Calculated properties

DFT-PBE run on monoclinic potassium copper gallium selenide K2CuGa3Se6 (C2/c, #15) finished: mean atomic volume = 27.4 A^3/atom; vs measured: volume 26.18 Å³/atom (293 K, diffraction)
r²SCAN+D3 run on tetragonal nickel phosphide Ni3P (I-4, #82) finished: mean atomic volume = 10.5 A^3/atom; vs measured: volume 10.98 Å³/atom (diffraction)
revPBE run on rhombohedral B6P (R-3m, #166) finished: mean atomic volume = 8.9 A^3/atom
BEEF-vdW run on CaF2-type CoSi2 finished: mean atomic volume = 12.8 A^3/atom; vs measured: volume 12.87 Å³/atom (diffraction)
r²SCANh run on half-Heusler CoTiSb finished: mean atomic volume = 16.5 A^3/atom
HSE06+D3 run on Dy2S3 (Pnma) finished: mean atomic volume = 20.4 A^3/atom; vs measured: volume 21.38 Å³/atom (diffraction)
DFT-r2SCAN run on monoclinic sodium titanium oxide Na2Ti3O7 (P21/m, #11) finished: mean atomic volume = 12.0 A^3/atom; vs measured: volume 12.16 Å³/atom (diffraction)
vdW-DF-cx run on rock-salt LiCl (Fm-3m) finished: mean atomic volume = 16.6 A^3/atom; vs measured: volume 17.00 Å³/atom (diffraction)